- ZrCeS₄ (P4/mmm), SL with (m, n) = (1, 1): MS-PBEl median of the energy distribution of optical transitions 2.794 eV
- SnS (P2₁/m): r2SCAN+rVV10 atomic volume 24.3 Å^3/atom [experimental value: SnS (Pnma): volume 24.54 Å³/atom (diffraction)]
- RuBi (Pnma): PBEsol density of states N(E) averaged over approximately E_F ± 0.4 eV 0.957 states/eV per atom
- Sn₂Ti₄CP (P-6m2), SL with (m, n) = (2, 2): PET-OMat-S (machine-learned potential) G_H 69.10 GPa, E_Hill 173.9 GPa, Hill-averaged Poisson ratio 0.258, longitudinal acoustic velocity (polycrystalline average) 5.982 km/s, transverse elastic wave velocity in the polycrystal 3.414 km/s, Debye temperature from elastic constants 443.5 K
- SnPbCdZnRb₄ (Cm): PBEsol atomic volume 39.7 Å^3/atom
- LaLuV2O8 (P2/c), 2 + 2 superlattice: PET-MAD-S 1.6 (machine-learned potential) G_H 42.14 GPa, E_Hill 112.6 GPa, Hill-averaged Poisson ratio 0.336, longitudinal acoustic velocity (polycrystalline average) 5.624 km/s, transverse elastic wave velocity in the polycrystal 2.794 km/s, Debye temperature from elastic constants 387.9 K
- Cu₃Co (I4/mmm): HSE06 formation energy per atom 0.00 eV atom⁻¹
- InAlMn₆Cr₄ (P4/mmm), SL with (m, n) = (1, 1): PBEsol density of states N(E) averaged over approximately E_F ± 0.4 eV 0.968 states/eV per atom
- ordered Nb₂Se₁.₅S₁.₅ (P-1), SL with (m, n) = (2, 2): HSEsol+SOC theoretical band gap 0.00 eV
- Bi₂InCu₂Ag (P-4m2): r2SCAN-L atomic volume 22.7 Å^3/atom
- MoCrNbTaC₂ (P3m1), SL with (m, n) = (1, 1): PBEsol atomic volume 12.3 Å^3/atom
- RuFeN₄ (P2/m), SL with (m, n) = (1, 1): PET-OMat-S (machine-learned potential) Debye temperature from elastic constants 829.3 K